ordered W0.5Mo0.5Se2, freestanding sheet, in-plane uniaxial ε = +1.5%, ⊥ shortest lattice translation; HSE06@PBE; electron affinity 3.30 eV
C3 Ge1 Sn4 in P3m1, (11-20)-plane biaxial strain: -0.75%; PW91; volume 19.3 Å³ per atom
Al2 In1 N6 Sc3 in P4mm, +1.6% biaxial strain parallel to (001), zero out-of-plane strain; rSCAN; theoretical band gap 0.89 eV
C1 O6 Ti2 in C2; MACE-MPA-0+D3(BJ) (machine-learned potential); volume 13.4 Å³ per atom
Cd1 O4 Si1 Zn1 in Pmc2_1; PBEsol; mean electron mass 0.23 electron masses
ordered Cd0.5Zn0.5S0.5Se0.5 in P3m1, (0001)-plane biaxial strain: +1%; PET-OMat-S (machine-learned potential) (remark: without LO-TO splitting); top optical phonon 259 cm⁻¹
SnPb3Te4 in R3m; PBEsol; density 7.896 g/cm³; mean distance to the nearest neighbour 3.184 Å; lattice constant a 9.061 Å; lattice constant c 11.10 Å; mean distance from the Pb site to its 6 nearest neighbours 3.204 Å
potassium hexafluoropalladate(IV) (K2PdF6) in Fm-3m; PBEsol; theoretical band gap 2.16 eV
lanthanum tantalate (LaTaO4) in I-4m2, in the YTaO4 lattice; GW (G0W0@PBEsol); theoretical smallest direct gap 4.436 eV
beta-tin nitride; PBE0@PBE; theoretical band gap 1.97 eV [observed: Sn3N4 (γ, spinel, Fd-3m): band gap 1.55 eV]
Zr3TiN4 in Pmmm, -1.6% biaxial strain in the (010) plane; PET-OMAD-S (machine-learned potential); energy relative to the unstrained cell 11.19 meV/atom; mean in-plane stress, positive in tension -10.41 GPa
S1 Se1 Zr1, freestanding sheet; vdW-DF-C09; theoretical smallest direct gap 0.696 eV
Zn3O4 in Fd-3m; PBEsol; density of states within about 0.4 eV of the Fermi level 0.813 states/eV per atom; shear modulus (Hill average) 45.69 GPa; Young's modulus (Hill average) 125.6 GPa; elastic constant C11 205.5 GPa; elastic constant C12 148.4 GPa; elastic constant C44 62.65 GPa
ordered Ge0.5Si0.5O2 in P6_3, at 12 GPa; PBEsol; theoretical band gap 4.56 eV
Li4AgF5 in C2/m, +0.75% biaxial strain in the (001) plane; PBE; energy relative to the unstrained cell 0.369 meV/atom; mean in-plane stress, positive in tension 0.710 GPa
carbon (C) in Fd-3m; vdW-DF-cx; volume 5.7 Å³ per atom [observed: volume 5.67 Å³/atom (323 K, diffraction)]
C2 Hf1 Ta1 in P-3m1; PBEsol; volume 12.2 Å³ per atom
As1 Cd2 I1 in R3m; PBEsol; bulk modulus 27 GPa
ordered Ga0.8Al0.2As in Imm2, ε_[100] = -1.5%, uniaxial; PBEsol; hole mass (harmonic mean over directions) 0.100 m_e; energy relative to the unstrained cell 1.820 meV/atom; uniaxial stress, positive in tension -1.695 GPa
Mg2ZnO3 in P-3m1; r²SCAN; energy of formation -2.46 eV per atom
Mn6 S1 Se4 Te1 in P3m1; PBEsol; density 4.519 g/cm³; mean distance to the nearest neighbour 2.490 Å; lattice constant a 4.098 Å; lattice constant c 20.34 Å; mean distance from the Mn site to its 4 nearest neighbours 2.525 Å
GeSi5 in I-4m2, -2.25% biaxial strain in the (001) plane; r²SCAN; theoretical smallest direct gap 0.888 eV
Cd2 O4 Sn1 Zn1 in P3m1; PBE; density of states within about 0.2 eV of the Fermi level 0.090 states/eV per atom
Al1 Ga1 O3 in R3c, (0001)-plane biaxial strain: +3.6%; SevenNet-l3i5 (machine-learned potential); energy relative to the unstrained cell 34.38 meV/atom; mean in-plane stress, positive in tension 15.58 GPa
LaNi2Si2 in I4/mmm; PBE; energy of formation -0.75 eV per atom
Mo3 S7 Ta1 Te1 in Cm, (100)-plane biaxial strain: -1%; r²SCAN+D3(BJ); longest distance from S to its first shell of neighbours 2.448 Å; strain normal to the (100) plane 0.373 %
MgZrRuIn in F-43m; PBEsol; density 7.615 g/cm³; mean distance to the nearest neighbour 2.863 Å; lattice constant a 6.612 Å; mean distance from the In site to its 8 nearest neighbours 2.863 Å
Co1 Ni3 in I4/mmm, ε_[001] = +3%, uniaxial; WC; theoretical band gap 0.00 eV
ordered GeS0.25Se0.25Te0.5 in Pm, (001)-plane biaxial strain: -2.4%; rev-vdW-DF2; volume 24.2 Å³ per atom
SnGeSe2 in Cm; PBEsol; volume 23.9 Å³ per atom
yttrium tantalate (YTaO4) in Pmn2_1; PBEsol; mean electron mass 0.98 electron masses
ordered Ga0.75Al0.25Sb0.5As0.5 in P-4m2; r²SCAN (remark: doubtful: it includes the strain energy of another functional's geometry); energy of formation -0.31 eV per atom